Simulation summary

hexagonal InS (indium monosulfide) [P-6m2, no. 187] by r2SCAN+rVV10 (remark: without LO-TO splitting) => maximum zone-center phonon frequency (no LO-TO splitting) 296 cm^-1 [observed: InS (Pnnm): highest zone-centre phonon 317.6 cm⁻¹ (single crystal, 300 K, Raman scattering)]
orthorhombic MgB12C2 by r2SCAN meta-GGA (remark: without LO-TO splitting) => maximum zone-center phonon frequency (no LO-TO splitting) 1241 cm^-1
orthorhombic K4ZnBi2 [C222_1, no. 20] by r2SCAN+rVV10 (remark: without LO-TO splitting) => maximum zone-center phonon frequency (no LO-TO splitting) 261 cm^-1
NASICON-type magnesium titanium phosphate by r2SCAN meta-GGA (remark: without LO-TO splitting) => maximum zone-center phonon frequency (no LO-TO splitting) 1264 cm^-1
Ta12O29 [C2/m] by r2SCAN meta-GGA (remark: without LO-TO splitting) => maximum zone-center phonon frequency (no LO-TO splitting) 1027 cm^-1
trigonal AlSiAsS [P3m1, no. 156] by r2SCAN+rVV10 (remark: without LO-TO splitting) => maximum zone-center phonon frequency (no LO-TO splitting) 509 cm^-1
tetragonal BaZrSeS2 [P4/mmm, no. 123] by r2SCAN+rVV10 (remark: has imaginary modes; without LO-TO splitting) => maximum zone-center phonon frequency (no LO-TO splitting) 325 cm^-1
1T-niobium diselenide by r2SCAN+rVV10 (remark: has imaginary modes; without LO-TO splitting) => maximum zone-center phonon frequency (no LO-TO splitting) 309 cm^-1
cubic MgGa5O8 [F-43m, no. 216] by r2SCAN meta-GGA (remark: has imaginary modes; without LO-TO splitting) => maximum zone-center phonon frequency (no LO-TO splitting) 668 cm^-1
In2Sn3F8 [C2/c] by r2SCAN+rVV10 (remark: without LO-TO splitting) => maximum zone-center phonon frequency (no LO-TO splitting) 466 cm^-1
rhombohedral YZnPO [R-3m, no. 166] by r2SCAN meta-GGA (remark: without LO-TO splitting) => maximum zone-center phonon frequency (no LO-TO splitting) 468 cm^-1
tetragonal MgGa2Te4 [I422, no. 97] by r2SCAN+rVV10 (remark: has imaginary modes; without LO-TO splitting) => maximum zone-center phonon frequency (no LO-TO splitting) 240 cm^-1
orthorhombic Ba2La2O5 [Pnma, no. 62] by r2SCAN meta-GGA (remark: without LO-TO splitting) => maximum zone-center phonon frequency (no LO-TO splitting) 570 cm^-1
MgCd7Te8 [F-43m] by r2SCAN+rVV10 (remark: without LO-TO splitting) => maximum zone-center phonon frequency (no LO-TO splitting) 251 cm^-1
PbFeP2O7 [P21/c] by r2SCAN+U (remark: without LO-TO splitting) => maximum zone-center phonon frequency (no LO-TO splitting) 1149 cm^-1
monoclinic Ca2GaSbO6 [P2_1/c, no. 14] by r2SCAN meta-GGA (remark: without LO-TO splitting) => maximum zone-center phonon frequency (no LO-TO splitting) 748 cm^-1
hexagonal MnRhGe [P-62m, no. 189] by r2SCAN meta-GGA (remark: has imaginary modes; without LO-TO splitting) => maximum zone-center phonon frequency (no LO-TO splitting) 280 cm^-1
rhombohedral YAuO2 [R-3m, no. 166] by r2SCAN meta-GGA (remark: without LO-TO splitting) => maximum zone-center phonon frequency (no LO-TO splitting) 658 cm^-1
rhombohedral RbTl(SO4)2 [R32, no. 155] by r2SCAN meta-GGA (remark: has imaginary modes; without LO-TO splitting) => maximum zone-center phonon frequency (no LO-TO splitting) 1261 cm^-1
orthorhombic K2CdPb [Cmcm, no. 63] by r2SCAN meta-GGA (remark: without LO-TO splitting) => maximum zone-center phonon frequency (no LO-TO splitting) 163 cm^-1
orthorhombic ZrSnTe4 [Cmc2_1, no. 36] by r2SCAN+rVV10 (remark: without LO-TO splitting) => maximum zone-center phonon frequency (no LO-TO splitting) 224 cm^-1
delta-dinickel silicide by r2SCAN meta-GGA (remark: without LO-TO splitting) => maximum zone-center phonon frequency (no LO-TO splitting) 398 cm^-1
cubic ZrOSe [P2_13, no. 198] by r2SCAN meta-GGA (remark: without LO-TO splitting) => maximum zone-center phonon frequency (no LO-TO splitting) 521 cm^-1
monoclinic LiCrW2O8 [C2/c, no. 15] by r2SCAN+U (remark: without LO-TO splitting) => maximum zone-center phonon frequency (no LO-TO splitting) 920 cm^-1